Simulation summary

With MACE-MPA-0 (machine-learned potential), we obtain for AuRhO2 [P63/mmc, hexagonal] a formation energy of -0.61 eV per atom. Calculations on a 2D sheet of SnGe2Te3 [P3m1, trigonal] (1-layer-thick film) with rVV10 (remark: doubtful) yield a vacuum work function of 3.89 eV. With DD-r2SCANH, we obtain for the point defect Y(Ba) (8-fold site) in Ba2Sc2O5 [P4/mmm, tetragonal] (sublattice concentration 1/8) a theoretical widest band gap in the vicinity of the Fermi level of 2.935 eV and a theoretical E_gap (HOMO-LUMO) of 0.000 eV. With HSE06 hybrid DFT, we obtain for Sc2VRh5B2 [P4/mbm] a N(E) within ~0.4 eV of E_F of 0.160 states/eV per atom, a spin polarization near the Fermi level of 17.64 % and a largest local magnetic moment (spin contribution) of 1.682 Bohr magnetons. With HISS, we obtain for BaSrBiCl [Cm] a theoretical electronic band gap of 1.60 eV. With HSE06 hybrid DFT, we obtain for Sn substituting for V (site 1 of 2) in SrNb2V2O11 [Cm] (1 in 4) a theoretical widest band gap in the vicinity of the Fermi level of 2.090 eV, a theoretical E_gap (HOMO-LUMO) of 2.090 eV, a cell spin magnetic moment of 1 Bohr magnetons and a largest local magnetic moment (spin contribution) of 0.854 Bohr magnetons. When undoped SrNb2V2O11 (Cm) is measured, the band gap is 2.01 eV (powder, UV-vis diffuse reflectance). With r2SCAN meta-GGA, we obtain for the point defect Au(Ge) (site 1 of 2) in ST12 Ge (sublattice concentration 1/48) a cell length a of 5.966 angstrom, a unit-cell parameter c of 7.112 angstrom, a doped-site bond distance d_avg, averaged over the 4 nearest neighbours of 2.527 angstrom and a volumetric strain based on volume per atom of 0.559 %. With HSE06 hybrid DFT, we obtain for Be2HgZnSeTe3 [Pmm2] a formation energy of -0.48 eV per atom. Calculations on a neutral Mn-on-Ga antisite in MnGaSi [I4/mmm] (30-atom cell) with r2SCAN meta-GGA yield an average outward movement of the atoms coordinating the defect site of -0.011 angstrom and a greatest distance moved by any host atom of 0.078 angstrom. With WC, we obtain for Ga substituting for Ni in FeCo2Ni [R3m] (25% Ga) a N(E) within ~0.4 eV of E_F of 1.116 states/eV per atom, a spin polarization near the Fermi level of -36.85 %, a cell spin magnetic moment of 22.82 Bohr magnetons and a largest local magnetic moment (spin contribution) of 2.204 Bohr magnetons. Calculations on the point defect Mg(Al) (next to 4 P) in Ga3Al2P4Sb [Cm, monoclinic] (sublattice concentration 1/6) with r2SCAN meta-GGA yield a cell length a of 13.25 angstrom, a unit-cell edge length b of 3.910 angstrom, a unit-cell parameter c of 9.780 angstrom, a doped-site bond distance d_avg, averaged over the 4 nearest neighbours of 2.508 angstrom and a volumetric strain based on volume per atom of 0.941 %. With r2SCAN+D3(BJ), we obtain for the point defect Ge(Ga) in a sheet of GaBNP (sublattice concentration 1/8) a substitution energy E_sub of 1.81 eV. With r2SCAN meta-GGA, we obtain for LaRhNiSi2 [I-4m2, tetragonal] a N(E) within ~0.2 eV of E_F of 0.864 states/eV per atom. With MS2, we obtain for Cd substituting for Hf (4-fold site) in Hf3Ge2 [P4/mbm] (1 in 18) a N(E) within ~0.4 eV of E_F of 0.544 states/eV per atom. Calculations on In5N4P [R3m, rhombohedral] with OFR2 yield a N(E) within ~0.2 eV of E_F of 0.064 states/eV per atom. Calculations on BaSrNi2O6 [P-6m2, hexagonal] with HISS+SOC yield an ω_max(Γ) of the simulation cell of 712.2 cm^-1. Calculations on Zr3Co2Cu [P4/mmm, tetragonal] with EAM (force field) yield a volume per atom of 16.1 Å3/atom. Calculations on InGaAlSb3 [Amm2, orthorhombic] with DFT (PBEsol) yield a N(E) within ~0.4 eV of E_F of 0.342 states/eV per atom. With PET-OMat-S (machine-learned potential), we obtain for LaCeIr2Ga6 [Amm2, orthorhombic] a volume per atom of 19.9 Å3/atom. Calculations on the point defect Au(Mo) in ZrMo2O8 [P-3m1, trigonal] (x_Au = 16.7%) with rev-vdW-DF2 yield a cell spin magnetic moment of 1 Bohr magnetons and a largest local magnetic moment (spin contribution) of 0.272 Bohr magnetons. Calculations on a (101) film of ZrCo2Ni4 (about 11 Å thick (on the ordered crystal's own axes), with Au for the outermost Ni) with HSE06 hybrid DFT yield a N(E) within ~0.2 eV of E_F of 0.368 states/eV per atom, a spin polarization near the Fermi level of -7.72 % and a largest local magnetic moment (spin contribution) of 2.181 Bohr magnetons. Calculations on ZrTiCo2Ni12 [I4/mmm, tetragonal] with DFT-LDA yield a theoretical electronic band gap of 0.00 eV. Calculations on the SrZnGa2Sn (100) surface [Imm2, orthorhombic] (6.7 Å slab) with HSE06 hybrid DFT yield a vacuum work function of 4.03 eV. With v2-sregTM, we obtain for the La3Al4Ge2 (010) surface [C2/m, monoclinic] (6.5 Å slab) a vacuum work function of 3.94 eV. Calculations on FeO [Fm-3m] with PBEsol+DMFT yield a largest lasting magnetic moment of any d shell in the paramagnetic regime of 3.845 Bohr magnetons and a largest instantaneous d-shell magnetic moment of 3.865 Bohr magnetons. Calculations on the neutral point defect V(Sn) (site 1 of 6) in Sn3Ge2 [Cm, monoclinic] (simulation box of 30 atoms) with r2SCAN meta-GGA yield a N(E) within ~0.4 eV of E_F of 0.236 states/eV per atom. Calculations on the Ba9In4 (101) surface [I4/m, tetragonal] (16.2 Å slab) with HSE06 hybrid DFT yield a theoretical electronic band gap of 0.00 eV. Calculations on TaRuCoGa [F-43m] with HISS yield a net magnetization of 0.25 μB/atom. Calculations on the Co3CuAl4 (110) surface [P2/m, monoclinic] (4.6 Å slab) with r2SCAN meta-GGA yield a vacuum work function of 4.62 eV. With DFT-LDA, we obtain for a neutral O interstitial in Y3Zn [P4/mmm] (32-atom cell, Y-rich) (remark: doubtful: it includes the strain energy of another functional's geometry) an E_form of -6.32 eV. With r2SCAN meta-GGA, we obtain for P substituting for O (next to 1 Mo, 1 Ti and 1 V) in V2TiMoO8 [Immm] (1 in 24) a substitution energy E_sub of 6.32 eV. With r2SCAN+SOC, we obtain for the neutral point defect C(i) in PtCu6 [I4/mmm, tetragonal] (simulation box of 35 atoms) a N(E) within ~0.4 eV of E_F of 0.290 states/eV per atom.